Simulation summary

Mg1 O7 S2 (space group #2) | DD-RSH-CAM | theoretical bandgap energy: 11.44 eV
Lu4 O12 Sn3 (space group #2) | HSE06 | theoretical bandgap energy: 4.38 eV
Rb2Te3 (space group Cmc21) | HSE06 | theoretical bandgap energy: 1.11 eV
Bi4 S12 Si3 (space group #220) | r²SCAN | theoretical bandgap energy: 1.94 eV
In2SeS2 (space group P-3m1) | HSE06 | theoretical bandgap energy: 1.00 eV
Se1 Te1 Th2 (space group #166) | r2SCAN+rVV10 | theoretical bandgap energy: 0.00 eV
In1 Se2 Tl1 (space group #194) | HSE06 | theoretical bandgap energy: 0.33 eV [observed: In1 Se2 Tl1 (I4/mcm): band gap = 1.18 eV (300 K, optical absorption edge)]
Cs1 S3 Se3 (space group #15) | HSE06 | theoretical bandgap energy: 2.10 eV